Computed values

MgZnO2 in Pmn21 / PET-OMAD-S (machine-learned potential) / volume 12 Å³ per atom
Ga1 P1 / PET-OMAD-S+D3(BJ) (machine-learned potential) / volume 20 Å³ per atom [measured: volume = 20.24 Å³/atom (diffraction)]
AlB2-type ZrB2 / DFT-PBEsol / volume 10 Å³ per atom [measured: volume = 10.18 Å³/atom (diffraction)]
rhombohedral S1 Se7 Sn4 in R3m / PET-MAD-S 1.6 (machine-learned potential) / volume 27 Å³ per atom
cubic Ag1 Cs2 F6 Ga1 in Fm-3m / WC / volume 17 Å³ per atom
orthorhombic Hf3 Mo1 N4 in Pmn21 / PET-OMat-S (machine-learned potential) / volume 11 Å³ per atom
monoclinic Cd1 S3 Se1 Zn3 in Cm / DFT-PBEsol / volume 21 Å³ per atom
hexagonal Fe3 Re1 in P63/mmc / SevenNet-l3i5 (machine-learned potential) / volume 11 Å³ per atom
InGaAsP in Pmn21 / optB88-vdW / volume 25 Å³ per atom
Al / DFT-PBE / volume 16 Å³ per atom [measured: volume = 16.41 Å³/atom (diffraction)]
wurtzite InSb in P63mc / PET-MAD-S 1.6 (machine-learned potential) / volume 35 Å³ per atom [measured: InSb (F-43m): volume = 34.12 Å³/atom (diffraction)]
tetragonal Au4 Cr1 in I4/m / CHGNet 0.3.0 (machine-learned potential) / volume 17 Å³ per atom